Computed values

With LC-ωPBE, we obtain for NiAs-type MgTe (P63/mmc) (+1% uniaxial strain along [11-20]) a computed smallest direct gap of 7.239 eV. In experiments on unstrained MgTe (F-43m), the band gap is 3.67 eV (2 K). Calculations on trigonal Al3As2Sb (P-3m1) (P3m1 order with 33% unlike pairs) with DFT (PBEsol) yield a computed E_gap of 0.00 eV. Calculations on trigonal ordered Mg0.375Hg0.125Zn0.5Se (P3m1) (-3% biaxial strain in the (0001) plane, other dimensions held) with DSH yield a computed smallest direct gap of 2.033 eV. Calculations on monoclinic ClF4Ge2IK2 (Pm) with vdW-DF-cx yield a computed smallest direct gap of 2.691 eV. With BEEF-vdW, we obtain for orthorhombic Ru-Co compound RuCo (Pmma) (remark: doubtful; without LO-TO splitting) a highest-frequency Γ mode without LO–TO splitting of 262 cm^-1. With RPA@PBEsol, we obtain for CoNiCu (P4/nmm) (remark: doubtful: it includes the strain energy of another functional's geometry) a heat of formation of -0.01 eV per atom. Calculations on hcp Al (P63/mmc) (+1.8% shear strain between [0001] and [11-20]) with HSE06 hybrid DFT yield a computed E_gap of 0.00 eV. Measurements on unstrained Al (Fm-3m) find a band gap of 0 eV (a metal, no gap). Calculations on triclinic C10H24Cu2N4O8 (P-1) with DFT-LDA (remark: not the ground state; doubtful) yield a hole effective mass mh* harmonically averaged over directions of 3.634 m0. With DFT-LDA, we obtain for tetragonal rubidium calcium tin telluride (Rb2CaSnTe4) (I-42m) a computed smallest direct gap of 1.032 eV. With r2SCAN meta-GGA, we obtain for tetragonal zirconium tungsten germanide (ZrWGe) (P4/nmm) a mean atomic volume of 17.7 Å³/atom. Calculations on cubic zinc selenide (ZnSe) (Fm-3m) with HSE06 hybrid DFT (remark: doubtful: it includes the strain energy of another functional's geometry) yield a heat of formation of -0.54 eV per atom. Experiment gives ZnSe (F-43m) a formation enthalpy of -170.3 kJ/mol. With Hartree-Fock, we obtain for rhombohedral GeNiO3 (R-3) (R-3 order with 62% unlike pairs) (remark: not the ground state; doubtful: it includes the strain energy of another functional's geometry) a relative energy taking the R-3 atomic ordering with 25% unlike-species pairs as zero of 228.1 meV/atom.